When MoO9W2 (Cmmm) is calculated with HSEsol, the theoretical Eg is 1.2 eV.

When Mg7Sn (P-6m2) is calculated with LAK, the theoretical Eg is 0.0 eV.

We ran PBEsol on hcp Zn (P = 4 GPa) and found that its theoretical Eg is 0.0 eV. When Zn (P63/mmc) at ambient pressure is measured, the band gap is 0 eV (a metal, no gap).

We ran PBE0@PBE on Sr2ZrSnO6 (P4/mmm) (at 6 GPa) and found that its theoretical Eg is 5.2 eV.

We ran PBEsol on Li2HgPb (P63/mmc) (on the lattice of Li2MgPb) and found that its theoretical Eg is 0.0 eV.

When Ag3Au3Sn2 (Pmm2) (in the unit cell of Ni3Ag3Sn2) is calculated with PBEsol, the theoretical Eg is 0.0 eV.

When 2H-MoTe2 (+2% biaxial (0001) strain at constant perpendicular cell length) is calculated with HSE06@PBE, the theoretical Eg is 1.1 eV. Experimentally, unstrained MoTe2 (2H, P63/mmc) has a band gap of 0.88 eV (300 K, infrared measurement at ambient conditions).

When AlAs3GaIn (P3m1) (under +1.8% shear between [0001] and [11-20]) is calculated with revPBE+D3(BJ), the theoretical Eg is 0.3 eV.

When AlInO6Sc2 (R3) is calculated with LDA, the theoretical Eg is 3.7 eV.

We ran PBEsol on SbBN2 (Pmmn) (at 3 GPa) and found that its theoretical Eg is 0.0 eV.

We ran GFN1-xTB (tight binding) on AlB3N4 (Imm2) and found that its theoretical Eg is 1.0 eV.

When a two-dimensional crystal of H2O2Zn (in-plane εxx = εyy = +0.5%) is calculated with HSE06, the theoretical Eg is 3.9 eV.

We ran rSCAN on cementite-type CCo3 and found that its theoretical Eg is 0.0 eV.

We ran PBE on C2Hf2N3Ti3 (R3m) and found that its theoretical Eg is 0.0 eV.

When AlGa3P4 (Amm2) is calculated with PBE0@PBE, the theoretical Eg is 2.9 eV.

When Ge3Si3Sn2 (Cm) (+2% strain applied along the [100] axis) is calculated with HSE06@PBE, the theoretical Eg is 0.6 eV.

When 2H-Se2W (P63/mmc) (biaxial ε∥ = -1.2%, (0001) plane) is calculated with PBE0@PBE, the theoretical Eg is 1.9 eV. Experimentally, Se2W (P63/mmc) has a band gap of 1.2 eV (n-type).

When CaO3Sr2 (P-3m1) (biaxial ε∥ = -2.4%, (0001) plane) is calculated with GW (G0W0@PBE), the theoretical Eg is 5.1 eV.

We ran LDA on La3O6Sc (P3m1) and found that its theoretical Eg is 3.3 eV.

When O3PbSn (Amm2) (biaxial ε∥ = +0.75%, (010) plane) is calculated with HSE06, the theoretical Eg is 2.2 eV. Experiment gives unstrained O3PbSn (Fd-3m) a band gap of 2.8 eV (powder, UV-vis diffuse reflectance).

When BiS3Sb (R3m) is calculated with GW (G0W0@PBEsol), the theoretical Eg is 0.6 eV.

We ran PBE on Ti2TaAl3 (Pmmm) and found that its theoretical Eg is 0.0 eV.

When Na4CdTl3 (P-4m2) (-3% biaxial strain in the (100) plane, other dimensions held) is calculated with PBEsol, the theoretical Eg is 0.0 eV.

When AlB7N8 (P-6m2) is calculated with HSE06@PBE, the theoretical Eg is 4.1 eV.

We ran GW (G0W0@PBEsol) on GeO4Zr (Cmmm) and found that its theoretical Eg is 3.1 eV.

When O6SrTi3 (P4/mmm) is calculated with LDA, the theoretical Eg is 0.0 eV.

When NbWTi2O8 (Pm) (+1.2% biaxial strain in the (100) plane) is calculated with PBE, the theoretical Eg is 0.0 eV.

When C5Si4Sn (P3m1) is calculated with HSE06@PBE, the theoretical Eg is 1.6 eV.

We ran HSE06 on Cr2N8Ta5W (C2/m) and found that its theoretical Eg is 0.0 eV.

We ran HSE06 on AsIn2P (P-4m2) and found that its theoretical Eg is 0.9 eV.

When BeTe4Zn3 (P3m1) (under +5.4% shear between [1-100] and [0001]) is calculated with PBEsol, the theoretical Eg is 1.5 eV.

When 4H-SnSe2 (P63mc) is calculated with HSEsol, the theoretical Eg is 0.7 eV. Experiment gives SnSe2 (P-3m1) a band gap of 1.2 eV (300 K, optical absorption).